Simulation summary

## ordered Ge2.5Si0.5N4 in I-4, -3% equibiaxial strain in (001)
HSE06@PBE results
calculated smallest valence-to-conduction band gap at the same k-point: 3.769 eV

## Co3Cd4 in C2/m
PET-OMat-S (machine-learned potential) results
arithmetic mean of the Voigt and Reuss shear moduli: 24.08 GPa
Young's modulus (Voigt–Reuss–Hill average): 65.80 GPa

## hexagonal tungsten disilicide in P6_222
PBE results
mean atomic volume: 13.6 Å^3/atom
measured: WSi2 (I4/mmm): volume = 13.48 Å³/atom (diffraction)

## ScZnInO4 in R3m
PBE results
lowest zone-center optical phonon frequency (negative if imaginary): 80.94 cm^-1